DFT results

| formula | space group | case | functional | remark | result | expt. |
|---|---|---|---|---|---|---|
| AlIn3N2PAs | P1, #1 | - | LDA | doubtful: the gap is so narrow that the bands may be crossed or inverted | theoretical energy band gap 0.14 eV | - |
| ordered CsCl0.25Br0.75 | Pm-3m, #221 | - | PBEsol | - | formation enthalpy -1.93 eV atom⁻¹ | - |
| Rb2MnI4 | I4/mmm, #139 | - | r2SCAN | doubtful | electron effective mass 1.28 m0 | - |
| YCs2BiSeS3 | Pm, #6 | - | r2SCAN | - | electron effective mass 0.40 m0 | - |
| Cs2SnCl4Br2 | I4/mmm | - | LDA | - | incompressibility 19 GPa | - |
| indium monotelluride (InTe) | R3m, #160 | -1.5% biaxial strain in the (0001) plane | HSE06+D3(BJ) | - | theoretical Eg^dir 1.303 eV; E(ε) − E(0) 3.349 meV/atom; average in-plane stress (tensile positive) -1.085 GPa | unstrained InTe (I4/mcm): band gap 0.22 eV (polycrystal, optical absorption) |
| germania (GeO2) | I4_1/amd, #141 | - | PBEsol | - | lowest optical-branch frequency at the BZ center (negative for an imaginary mode) 192.7 cm⁻¹ | - |
| VCo3Al2 | P4/mmm | +1.2% uniaxial strain along [001] | PET-OMat-S (machine-learned potential) | - | mean atomic volume 11.8 Å3/atom | - |